VSn<sub>2</sub>S<sub>3</sub>Se<sub>3</sub> in Cm, two-dimensional structure, thickness 1 layer | DFT (LDA) | net spin moment: 0.0 Bohr magnetons per atom
MgCdZn<sub>2</sub>O<sub>4</sub> in P3m1, neutral Mg vacancy, supercell of 32 atoms | PBEsol+D3(BJ) (remark: doubtful: the moment doesn't fit the electron count, so bands are partly filled on this k-mesh) | net magnetic moment of the simulation cell (spin only): 1.8 μB | max. atomic spin moment m<sub>s</sub>: 0.352 μB
Ga2TeS in P-6m2, neutral Ga-on-S antisite, under +1.5% of biaxial strain in the (0001) plane (on the ordered crystal's own axes), 32-atom cell, from the pure elements | PET-OMat-S+D3(BJ) (machine-learned potential) | E<sub>form</sub>: 2.5 eV
tantalum(IV) selenide in P6<sub>3</sub>/mmc, two-dimensional structure, 4 monolayers | r2SCAN+rVV10 | work function φ: 5.6 eV [expt.: TaSe2 (P63/mmc): work function 5.5 eV (film, 4 layers, in-situ ultraviolet photoemission)]
FeSbAs in Pmn2<sub>1</sub> | DFT (LDA) | calculated band gap: 0.0 eV
ZrSiO4 in C2, Ga substituting for Si, 25% Ga | DFT-r2SCAN | cell parameter a: 10.08 Å | lattice parameter b: 4.113 Å | unit cell dimension c: 9.903 Å | mean distance between the dopant and its 4 nearest neighbours: 1.837 Å | relative change in mean atomic volume: 4.811 %
CdMg<sub>2</sub>O<sub>3</sub> in I-4m2, neutral O vacancy (next to 4 Mg), 30-atom cell, chemical potentials of the pure elements | SevenNet-0 (machine-learned potential) | E<sub>form</sub>: 5.8 eV
CoCl2 in P-3m1, sheet, 2 layers | HSEsol | ionisation energy: 8.0 eV
Mg<sub>4</sub>AlSb in R-3m, neutral interstitial Mg, 24-atom cell, chemical potentials of the pure elements | SCAN (remark: doubtful: it includes the strain energy of another functional's geometry) | E<sub>form</sub>: 0.6 eV
Co<sub>2</sub>NiSi<sub>6</sub> in P-3m1, neutral Si on the Ni site, 36-atom cell, chemical potentials of the pure elements | DFT-PBEsol (remark: doubtful) | E<sub>form</sub>: 2.9 eV
calcium dicarbide-II(010) surface, 8.2 Å thick film | DFT-r2SCAN | ionisation energy: 5.6 eV
AuIn4 in Ccce, (110) surface, 11.3 Å film | DFT-r2SCAN | avg. NN distance r<sub>NN</sub>: 2.804 Å | z<sub>max</sub> − z<sub>min</sub> of the slab's atomic positions: 10.38 Å | shortest interatomic contact: 2.755 Å
InAlPAs(11-20) surface in P3m1, 6.1 Å thick film | PBE+D3(BJ) | electron affinity χ: 4.4 eV
Bi<sub>2</sub>Sb<sub>2</sub>Se<sub>3</sub>Te<sub>3</sub>, two-dimensional structure | DFT (LDA) (remark: doubtful) | ionisation energy: 6.0 eV
Pt4Ge3Si3 in P-6m2, neutral Ge vacancy (7-fold site), 30-atom cell, from the pure elements | DFT-PBE | E<sub>form</sub>: 0.6 eV
CdPbSTe(11-20) surface in R3m, 4.2 Å thick film | DFT (LDA) (remark: doubtful: it includes the strain energy of another functional's geometry) | surface energy: 0.3 J m-2